When Zr2InC (space group R-3m) is calculated with DFT-PBEsol, the bulk modulus is 127 GPa. As measured, Zr2InC (MAX 211) has a bulk modulus of 127 GPa (anvil cell compression).

We ran DFT (LDA) on Zn3CdSTe3 (space group R3m) (remark: without LO-TO splitting) and found that its top optical phonon is 267 cm⁻¹.

When α-Ta (+2.4% uniaxial strain along [111]) is calculated with PET-OMat-S (machine-learned potential), the volume is 18.4 Å³ per atom. In the lab, unstrained Ta (Im-3m) shows a volume of 18.01 Å³/atom (diffraction).

When Tl2Te (space group P-3m1) is calculated with optB86b-vdW (remark: without LO-TO splitting), the top optical phonon is 74 cm⁻¹.

We ran DFT (LDA) on Mo2NbTi (space group Fm-3m) and found that its bulk modulus is 219 GPa.

When Sn7GeAs8Se8 (space group P2) (at 1 GPa) is calculated with PET-OMat-S+D3(BJ) (machine-learned potential), the lowest optical phonon at the zone centre (negative if imaginary) is 22.22 cm⁻¹.

We ran DFT (r2SCAN) on zinc-blende SiGe (+2.4% biaxial strain in the (111) plane) and found that its calculated smallest direct gap is 1.444 eV.

We ran hybrid DFT (HSE06) on ZnFeY2C (space group P4/mmm) and found that its volume is 17.7 Å³ per atom.

When BaBiO2I (space group I4mm) is calculated with DFT (r2SCAN) (remark: without LO-TO splitting), the top optical phonon is 399 cm⁻¹.

When NiCo2VTa2 (space group C2/m) is calculated with hybrid DFT (HSE06), the volume is 12.9 Å³ per atom.

We ran DFT (r2SCAN) on Cu2Si (space group P-62m) and found that its resistivity at 300 K is 15.6 μΩ cm.

When Ga4InBP6 (space group P3m1) is calculated with PET-MAD-S 1.6+D3(BJ) (machine-learned potential) (remark: without LO-TO splitting), the top optical phonon is 723 cm⁻¹.

We ran DFT (r2SCAN) on LiGaSTe (space group Cc) and found that its lattice constant a is 8.454 Å, its lattice constant b is 8.493 Å, its lattice constant c is 6.777 Å, its density is 3.979 g/cm³, its mean distance to the nearest neighbour is 2.417 Å and its β of the conventional cell is 125.8 °.

When Ni2Ti (space group Cmcm) is calculated with MACE-MPA-0 (machine-learned potential), the shear modulus (Hill average) is 55.63 GPa, the Young's modulus (Hill average) is 149.2 GPa, the highest zone-centre vibration of the computed cell is 237.5 cm⁻¹, the Poisson's ratio (Hill average) is 0.341, the longitudinal speed of sound in a polycrystal is 5.594 km/s and the transverse speed of sound in a polycrystal is 2.748 km/s.

We ran DFT-PBEsol on NiAu2Ag (space group Cm) and found that its density is 15.17 g/cm³, its mean distance to the nearest neighbour is 2.704 Å, its lattice constant a is 9.221 Å, its lattice constant b is 5.507 Å, its lattice constant c is 6.580 Å and its β of the conventional cell is 132.8 °.

When Zn5CaS4Se2 (space group P3m1) is calculated with MACE-MPA-0+D3(BJ) (machine-learned potential), the volume is 22.0 Å³ per atom.

When KAuO2 (space group C2/m) is calculated with r²SCAN+rVV10, the onset of strong absorption (10 per μm) is 3.234 eV, the reflectance at 589 nm is 15.99 %, the refractive index at 589 nm is 2.332, the extinction coefficient at 589 nm is 0.035, the refractive index at 193 nm is 2.019 and the extinction coefficient at 193 nm is 1.172.

When AuKS2 (space group Pmmm) is calculated with DFT (r2SCAN), the hole mass (harmonic mean over directions) is 0.816 m_e.

We ran hybrid DFT (HSE06) on Ru4NbTaTi2 (space group P4/mmm) and found that its density of states within about 0.2 eV of the Fermi level is 0.456 states/eV per atom.

We ran hybrid DFT (HSE06) on CuRhMoW (space group Pmmm) and found that its bulk modulus is 268 GPa.

When GeSn9 (space group R3m) is calculated with DFT (r2SCAN), the volume is 34.1 Å³ per atom.

When Au4Pd2La (space group I4/mmm) is calculated with DFT-PBEsol, the volume is 18.6 Å³ per atom.

When Y5GaN6 (space group P2/m) is calculated with DFT (LDA), the calculated band gap is 0.28 eV.

We ran SOGGA on CuRhW2 (space group I4/mmm) and found that its energy of formation is 0.17 eV per atom.

When PbBi2CdO6 (space group R3) is calculated with SevenNet-l3i5 (machine-learned potential), the shear modulus (Hill average) is 24.05 GPa, the Young's modulus (Hill average) is 65.77 GPa, the elastic constant C11 is 144.1 GPa, the elastic constant C12 is 100.7 GPa, the elastic constant C13 is 52.90 GPa and the elastic constant C33 is 90.35 GPa.

We ran DFT (r2SCAN) on Zn3Hg2S3Te2 (space group R3m) (remark: without LO-TO splitting) and found that its top optical phonon is 322 cm⁻¹.

When Pb2SSe (space group R-3m) is calculated with DFT-PBEsol, the volume is 27.0 Å³ per atom.

We ran DFT-PBEsol on Pd2ScY (space group Fm-3m) (on the lattice of YScCu2) (remark: without LO-TO splitting) and found that its top optical phonon is 218 cm⁻¹.

When Cu2Sb-type AlMnGe (space group P4/nmm) (+1% uniaxial strain along [001]) is calculated with WC, the net moment is 0.70 μB per atom. Experimentally, unstrained AlMnGe (Cu2Sb type, P4/nmm) has a saturation moment per atom of 0.567 μB.

When Y5Ge2O12 (space group C2/m) is calculated with SOGGA, the volume is 12.5 Å³ per atom.

When 2H-WS2 (+2.25% uniaxial strain along [11-20], other dimensions held) is calculated with rev-vdW-DF2, the energy relative to the unstrained cell is 6.277 meV/atom and the uniaxial stress, positive in tension is 5.014 GPa.

We ran DFT-PBEsol on CrNi5 (space group Cmmm) and found that its density of states within about 0.2 eV of the Fermi level is 1.481 states/eV per atom, its spin polarisation near the Fermi level is 18.39 %, its shear modulus (Hill average) is 111.1 GPa, its Young's modulus (Hill average) is 287.7 GPa, its largest spin moment on one atom is 1.169 μB and its Poisson's ratio (Hill average) is 0.294.